First-principles data

B2 ScPt (Pm3̄m); r2SCAN; lattice constant a: 3.285 Å; vs measured: a = 3.268 Å (CsCl type)
O3 Sr1 Zr1 (Pnma); r2SCAN; volume: 14 Å³/atom; vs measured: volume = 13.79 Å³/atom (diffraction)
rutile CoF₂; MS2 (remark: in its own antiferromagnetic order); net magnetic moment: 0.0 μB/atom
brucite Mg(OH)2 (P-3m1); rVV10; lattice constant a: 3.178 Å; lattice constant c: 4.679 Å; vs measured: a = 3.14, c = 4.76 Å (C6 type)
wulfenite (PbMoO4) (I41/a), on the r2SCAN structure; r2SCAN with independent particles and HSE06's gap, at long wavelengths; refractive index: 2.27; birefringence: 0.0816; vs measured: refractive index = 2.26 (scheelite, single crystal, 298 K), size of the birefringence = 0.121 (wulfenite, at 589 nm)
PrAlO3 (R-3c); revPBE; electronic permittivity: 4.60
chalcopyrite CdSnAs₂ (I4̄2d); RPBE; bulk modulus: 42 GPa
RbOs2O6 (Fd-3m); vdW-DF2; spin moment of Os: 0.00 μB
MnP-type NiSi (Pnma); BEEF-vdW; lattice constant a: 5.189 Å; lattice constant b: 3.364 Å; lattice constant c: 5.638 Å; vs measured: a = 5.175, b = 3.332, c = 5.609 Å (diffraction, on the paper's own axes)
rocksalt NaBr (Fm3̄m); r2SCAN+rVV10; bulk modulus: 24 GPa; vs measured: bulk modulus = 19.9 GPa (NaCl structure, 298 K, adiabatic)
B2 Bi4 O9 (P2₁/c); PBEsol (remark: of the electrons alone, at long wavelengths); refractive index: 2.36; birefringence: 0.0430
C40 NbSi₂; PBE+D3; lattice constant a: 4.750 Å; lattice constant c: 6.548 Å; vs measured: a = 4.79, c = 6.583 Å (hexagonal, powder, X-ray diffraction)
Cl3 Ta1 (C2/m); r2SCAN; theoretical least direct gap: 0.65 eV
δ-AuSn (P6₃/mmc); B3LYP; volume: 25 Å³/atom; vs measured: volume = 22.35 Å³/atom (diffraction)
GdPt (Pnma); PBE+D3; formation energy: -1.2 eV/atom; vs measured: formation enthalpy = -218.6 kJ/mol (powder, direct synthesis calorimetry)
tetragonal Cd₃P₂; HSEsol; theoretical band gap: 0.7 eV; vs measured: band gap = 0.5 eV
spinel-type K₂Zn(CN)₄; BLYP; bulk modulus: 15 GPa
K3 Na1 Se8 Sn3 (P4/nbm), r2SCAN+rVV10 optimized structure; evGW0; theoretical least direct gap: 3.15 eV
double perovskite Ca₂AlTaO₆; revPBE; formation energy: -2.9 eV/atom
Ca3 O9 Si2 Zr1 (P2₁/c); LDA; volume: 12 Å³/atom; vs measured: volume = 13.05 Å³/atom (diffraction)
Cu1 La1 O1 Te1 (P4/nmm); revTPSS; volume: 20 Å³/atom
Cr2 O3 (R3̄c); revPBE; theoretical least direct gap: 1.66 eV; vs measured: Cr2 O3 (corundum, R-3c): smallest direct gap = 3.2 eV (film, 300 K, UV-Vis-IR absorption)
CsCl-type PdAl; PBE0; volume: 14 Å³/atom
TlCl (Pm-3m); r2SCAN-L (remark: without LO-TO splitting); highest zone-center phonon frequency: 49 cm-1; vs measured: zone-centre TO phonon = 63.7 cm⁻¹ (table mostly at 300 K)